Computed values

LaY7O12 (C2/c) by DFT-r2SCAN (remark: without LO-TO splitting) -> maximum zone-center phonon frequency (no LO-TO splitting) 588 cm⁻¹
Mn2GeSe4 (I-42m) by r2SCAN+rVV10 (remark: without LO-TO splitting) -> maximum zone-center phonon frequency (no LO-TO splitting) 273 cm⁻¹
MgNiPdO4 (Imma) by r2SCAN+U (remark: without LO-TO splitting) -> maximum zone-center phonon frequency (no LO-TO splitting) 642 cm⁻¹
MgVP2O7 (C2) by r2SCAN+U (remark: has imaginary modes; without LO-TO splitting) -> maximum zone-center phonon frequency (no LO-TO splitting) 1147 cm⁻¹
Cr3GaMg2S8 (R-3m) by DFT-r2SCAN (remark: without LO-TO splitting) -> maximum zone-center phonon frequency (no LO-TO splitting) 387 cm⁻¹
PbAs2O4 (P2_1/c) by DFT-r2SCAN (remark: without LO-TO splitting) -> maximum zone-center phonon frequency (no LO-TO splitting) 787 cm⁻¹
V2NiO6 (C2/c) by r2SCAN+U (remark: without LO-TO splitting) -> maximum zone-center phonon frequency (no LO-TO splitting) 973 cm⁻¹
beta-Fe2O3 by r2SCAN+U (remark: without LO-TO splitting) -> maximum zone-center phonon frequency (no LO-TO splitting) 663 cm⁻¹ [experiment: highest zone-centre phonon = 635 cm⁻¹ (powder, Raman)]
Cr4Mn3LaO12 (Im-3) by r2SCAN+U (remark: without LO-TO splitting) -> maximum zone-center phonon frequency (no LO-TO splitting) 659 cm⁻¹
CuP3O8 (C2/m) by DFT-r2SCAN (remark: has imaginary modes; without LO-TO splitting) -> maximum zone-center phonon frequency (no LO-TO splitting) 1320 cm⁻¹
BaAuVTe3 (P21/m) by r2SCAN+rVV10 (remark: has imaginary modes; without LO-TO splitting) -> maximum zone-center phonon frequency (no LO-TO splitting) 197 cm⁻¹
Sr3CaMn2O8 (P4mm) by r2SCAN+U (remark: without LO-TO splitting) -> maximum zone-center phonon frequency (no LO-TO splitting) 646 cm⁻¹